Simulation summary

LDA predicts that SrCa₂N₂ (P3̄m1) has an atomic volume of 17 Å^3/atom.
OFR2 gives VRh₇ (Fm3̄m) an atomic volume of 13 Å^3/atom.
r2SCAN+D3(BJ) gives Lu₃H₃I₂ClBr₃ (Cm) an atomic volume of 22 Å^3/atom.
In experiments on ZrMo2O8 (Pmn21), the volume is 17.87 Å³/atom (diffraction). PBEsol predicts that zirconium(IV) molybdate (Pmn2₁) has an atomic volume of 18 Å^3/atom.
HSE06 predicts that MgNb₂O₅ (Cmcm) has an atomic volume of 12 Å^3/atom.
When GaS (P63/mmc) is measured, the volume is 21.57 Å³/atom (diffraction). BEEF-vdW predicts that GaS (R-3m) has an atomic volume of 24 Å^3/atom.
MS0 predicts that SrHfO3 (R-3) has an atomic volume of 15 Å^3/atom.
r²SCAN gives AgSbSn (Amm2) an atomic volume of 24 Å^3/atom.
PBEsol predicts that In₃YSb₂S₆ (Cm) has an atomic volume of 25 Å^3/atom.
optPBE-vdW predicts that Ti₃SeS₅ (R3) has an atomic volume of 20 Å^3/atom.
TM predicts that Mo3RhPt2 (P4/mmm) has an atomic volume of 15 Å^3/atom.
As measured, unstrained TiO2 (P42/mnm) has a volume of 10.41 Å³/atom (diffraction). r²SCAN gives titanium(IV) oxide (Pna2₁) (-1% uniaxial strain parallel to [010]) an atomic volume of 24 Å^3/atom.
PET-OMat-S (machine-learned potential) gives Rb₂CaMgBi₂ (P4̄m2) an atomic volume of 40 Å^3/atom.
PBEsol gives GaPOS₃ (P1) an atomic volume of 21 Å^3/atom.
PBEsol predicts that Ba₂TiSnO₆ (Fm3̄m) has an atomic volume of 13 Å^3/atom.
In the lab, Ca2CoO3 (Cm) shows a volume of 19.71 Å³/atom (diffraction). HSE06 gives Ca2CoO3 (Immm) an atomic volume of 12 Å^3/atom.
HSE06 gives Ca₆PtAg (Amm2) an atomic volume of 33 Å^3/atom.
Experimentally, GaSe (P63/mmc) has a volume of 24.24 Å³/atom (diffraction). optB88-vdW predicts that gamma-gallium monoselenide (R3m) has an atomic volume of 26 Å^3/atom.
SevenNet-l3i5 (machine-learned potential) gives Zr₂NbMoC₃ (R3m) an atomic volume of 13 Å^3/atom.
PBEsol predicts that Zr3TiPd2 (Amm2) has an atomic volume of 18 Å^3/atom.
In the lab, CsO3Cl (R3m) shows a volume of 19.67 Å³/atom (298 K, diffraction). MACE-MPA-0 (machine-learned potential) predicts that CsO₃Cl (P2₁/m) has an atomic volume of 24 Å^3/atom.
HSE06 predicts that MgCdHg2Se4 (I-42m) (+0.8% uniaxial strain along [100]) has an atomic volume of 29 Å^3/atom.
When CuGaSe2 (I-42d) at ambient pressure is measured, the volume is 21.76 Å³/atom (293 K, diffraction). PET-OMAD-S (machine-learned potential) gives chalcopyrite CGSe (P = 4 GPa) an atomic volume of 20 Å^3/atom.
r²SCAN predicts that LaCaPtAl (R3m) has an atomic volume of 31 Å^3/atom.
PBEsol predicts that V₅Mo₂ (I4/mmm) has an atomic volume of 14 Å^3/atom.
revPBE0+SOC gives BeCuGaTe₃ (Cm) an atomic volume of 26 Å^3/atom.
Measurements on unstrained MgAl2O4 (Fd-3m) find a volume of 9.87 Å³/atom (diffraction). MACE-MPA-0 (machine-learned potential) gives magnesium aluminium oxide spinel (Fd3̄m) (-1% uniaxial strain parallel to [110]) an atomic volume of 10 Å^3/atom.
rSCAN gives Ag₂CuAl₃ (P3̄m1) an atomic volume of 15 Å^3/atom.
HSE06 gives Pd₇In (Fm3̄m) an atomic volume of 15 Å^3/atom.
r²SCAN gives CdHg₃STe₃ (Amm2) (under biaxial strain of +1.6% in the (001) plane) an atomic volume of 33 Å^3/atom.
PBEsol predicts that MgPtIn (I4mm) has an atomic volume of 18 Å^3/atom.
AM05 predicts that MgCd₃S₃Se (P3m1) (under biaxial strain of -1.2% in the (0001) plane) has an atomic volume of 25 Å^3/atom.